Simulation summary

[DFT (r2SCAN)] Sr2LuFeO6 in Fm-3m (remark: not the ground state): magnetic moment = 0.30 μB per atom
[hybrid DFT (HSE06)] HfTi2CN in Imm2: mean density of states in a window of roughly ±0.4 eV centred on E_F = 0.294 states/eV per atom, max. Γ phonon freq. (computed cell) = 681.2 1/cm, mixing enthalpy with respect to Immm HfTi2N2 and Immm HfTi2C2 = -31.98 meV per atom
[DFT (PBEsol)] Ti6IrBi in Pm-3, +0.5% equibiaxial strain in (001): mean density of states in a window of roughly ±0.2 eV centred on E_F = 1.097 states/eV per atom, ΔE vs. the undeformed cell = 0.676 meV per atom, mean in-plane stress σ_∥ (positive = tensile) = 1.256 GPa
[DFT (PBEsol)] La3Zn2Ge in Cmmm: theoretical bandgap energy = 0.00 eV
[DFT (PBEsol)] TiNb2N3 in P63mc: volume per atom = 12.5 Å^3/atom
[hybrid DFT (HSE06)] Cu3TaS3Se in R3m: theoretical bandgap energy = 2.78 eV
[DFT (LDA)] ZnIn2SnP4 in I-42m: θ_D from elastic constants = 329.4 K
[HISS] Ga4PAsSb2 in R3m (remark: doubtful): theoretical bandgap energy = 0.42 eV
[DFT (r2SCAN)] PbHgSSe in P3m1: unit cell dimension a = 4.289 angstrom, lattice constant c = 7.176 angstrom, mass density = 7.535 g/cm3, mean nearest-neighbor separation = 2.641 angstrom
[HSE12s] FeSi-type ruthenium monosilicide, +0.75% equibiaxial strain in (001): theoretical bandgap energy = 0.69 eV; vs experiment: unstrained RuSi (P213): band gap = 0.31 eV (activated resistivity)
[DFT (LDA)] RhPS in P213: formation energy from the elements = -0.93 eV atom⁻¹
[DFT (PBEsol)] KIn3F4 in Pm: volume per atom = 19.4 Å^3/atom